compound; space group; case; method; remark; result; observed
TaRbSBr₄; C2, No. 5; -; r2SCAN+D3(BJ); doubtful; orientationally averaged effective hole mass (harmonic average) 1.896 mₑ; -
SnZnCu₂SeSTe₂; Cm, No. 8; -; HSE; doubtful; theoretical E_g (direct) 0.487 eV; -
MgCd4SeS4; I-4; -; PET-OMAD-S+D3(BJ) (machine-learned potential); -; heat of formation -0.79 eV per atom; -
hexagonal zirconium monoxide; -; -; r²SCAN; -; atomic volume 12.9 Å^3/atom; ZrO (Fm-3m): volume 12.33 Å³/atom (diffraction)
hexagonal perovskite Ta₄Ba₅O₁₅; -; (0001) in-plane biaxial strain of +3%; r²SCAN; without LO-TO splitting; highest phonon wavenumber at q = 0 (without LO–TO splitting) 840 cm-1; -
YMgGa; P63mc; at 4 GPa; MS1; -; theoretical energy gap 0.00 eV; -
ordered Al₀.₂₅Ga₀.₇₅N; P4̄3m, No. 215; -; PET-MAD-S 1.6 (machine-learned potential); -; "κ_l,avg (300 K) 125.3 W/(m K); mean κ_lat of the monoisotopic crystal at T = 300 K 139.1 W/(m K)"; -
Al₂CuAgTe₄; I4̄, No. 82; -; GGA-PBEsol; -; "frequency of the lowest Γ-point optical mode (negative values denote imaginary frequencies) 43.09 cm-1; κ_l,avg (300 K) 4.830 W/(m K); phonon thermal conductivity κ_ph in the plane normal to c at 300 K 4.997 W/(m K); c-axis lattice thermal conductivity at 300 K 4.497 W/(m K); mean κ_lat of the monoisotopic crystal at T = 300 K 4.887 W/(m K)"; -